{"formula": "U5C2OS2", "sg": "#160", "xc": "DFT-r2SCAN", "remark": "the magnetic order is undecided", "magnetic moment per atom [Bohr magnetons per atom]": 0.70}
{"formula": "FeMoCl6", "sg": "#163", "xc": "r2SCAN+U+rVV10", "remark": "the magnetic order is undecided", "maximum local magnetic moment [μB]": 4.04, "spontaneous magnetization [T]": 0.00, "ferromagnetic stabilization energy relative to the lowest competing magnetic order [meV per magnetic atom]": -42}
{"formula": "matlockite-type BiOI", "experimental value": "smallest direct gap = 1.94 eV (298 K, optical absorption), band gap = 1.83 eV (tetragonal, powder, UV-vis diffuse reflectance), density = 7.922 g/cm³", "xc": "r2SCANh", "calculated minimum direct energy gap [eV]": 2.74, "calculated E_g^SOC [eV]": 2.00, "density [g cm⁻³]": 7.63, "formation energy ΔE_cp relative to the most competing phases [meV atom⁻¹]": -20}
{"formula": "TiBeB", "sg": "P63/mmc", "xc": "DFT-r2SCAN", "magnetic moment per atom [Bohr magnetons per atom]": 0.00}
{"formula": "Na2Sn2O3", "sg": "#199", "xc": "r2SCAN+rVV10", "remark": "the crystal is unstable", "oxidative stability limit versus sodium [V]": 1.06, "reduction limit V_red (vs. Na) [V]": 2.53, "width of the electrochemical stability window vs. Na [V]": -1.47}
{"formula": "Zr2O(PO4)2", "sg": "C2/m", "case": "temperature: 1200", "xc": "PET-MAD", "mean linear thermal expansion coefficient from 300 to 1200 K by molecular dynamics with a universal interatomic potential [×10⁻⁶ K⁻¹]": 2.9, "max-to-min spread Δα of the unit-cell axial expansivities between 300 and 1200 K in MD simulations using a universal potential [×10⁻⁶ K⁻¹]": 15.4}
{"formula": "LuTiSi", "sg": "#129", "xc": "DFT-r2SCAN", "shear elastic modulus [GPa]": 63.7, "elastic modulus [GPa]": 158}
{"formula": "CsCu3S2", "sg": "P-3m1", "xc": "DFT-HSE06", "cell volume per atom [Å³/atom]": 28.9}
{"formula": "TiTaO4", "sg": "Cmmm", "xc": "r2SCAN+rVV10", "density [g cm⁻³]": 7.28, "formation energy ΔE_cp relative to the most competing phases [meV atom⁻¹]": 26, "cohesive energy E_c [eV atom⁻¹]": 7.28, "N(E_F) [per eV per atom]": 0.38}
{"formula": "Tl2Ag2HfTe4", "sg": "#21", "xc": "DFT-HSE06", "calculated VBM–CBM gap [eV]": 1.56}
{"formula": "LiCoO2", "sg": "C2/m", "xc": "DFT-HSE06", "calculated minimum direct energy gap [eV]": 3.22}
{"formula": "SrBiCo2O6", "sg": "C2", "xc": "DFT-r2SCAN", "calculated minimum direct energy gap [eV]": 0.71}
{"formula": "marcasite-type RuTe2", "sg": "#58", "experimental value": "RuTe2 (Pa-3): formation enthalpy = -121.1 kJ/mol (powder, 298.15 K, Knudsen effusion mass spectrometry at 860-1030 K)", "xc": "DFT-PBE", "formation energy [eV atom⁻¹]": -0.31}
{"formula": "Sb2O5", "sg": "C2/c", "xc": "diffusion Monte Carlo on cohesion (with LDA's fixed nodes, against r2SCAN+rVV10)", "DMC correction to the cohesive energy [eV atom⁻¹]": -0.07}
{"formula": "Mn3TeO6", "sg": "#148", "experimental value": "volume = 12.11 Å³/atom (293 K, diffraction)", "xc": "r2SCAN+rVV10", "cell volume per atom [Å³/atom]": 11.9}
{"formula": "K5Se3", "sg": "#87", "xc": "DFT-r2SCAN", "magnetic moment per atom [Bohr magnetons per atom]": 0.00}
{"formula": "Sc3Ru2Si3", "sg": "#63", "xc": "DFT-PBE", "magnetic moment per atom [Bohr magnetons per atom]": 0.00}
{"formula": "MnNiIr2", "sg": "#187", "xc": "DFT-r2SCAN", "density [g cm⁻³]": 15.60, "formation energy ΔE_cp relative to the most competing phases [meV atom⁻¹]": 119, "cohesive energy E_c [eV atom⁻¹]": 5.66, "N(E_F) [per eV per atom]": 0.93}
{"formula": "NaCr5Se8", "sg": "#12", "xc": "DFT-r2SCAN", "magnetic moment per atom [Bohr magnetons per atom]": 1.07}
{"formula": "SiAs2", "sg": "#8", "experimental value": "SiAs2 (Pbam): density = 4.3 g/cm³", "xc": "r2SCAN+rVV10", "density [g cm⁻³]": 4.35, "cohesive energy E_c [eV atom⁻¹]": 3.63, "N(E_F) [per eV per atom]": 0.109}
{"formula": "AgCo2F6", "sg": "#1", "xc": "r2SCAN+U", "formation energy [eV atom⁻¹]": -2.00}
{"formula": "anhydrite III (CaSO4)", "sg": "#180", "experimental value": "formation enthalpy = -340.64 kcal/mol (soluble α, 298 K)", "xc": "DFT-PBE", "formation energy [eV atom⁻¹]": -2.18}
{"formula": "CsKMnGa4O9", "sg": "#63", "xc": "r2SCAN+U", "magnetic moment per atom [Bohr magnetons per atom]": 0.00}
{"formula": "CaLuIr4B4", "sg": "#22", "xc": "DFT-r2SCAN", "formation energy [eV atom⁻¹]": -0.77}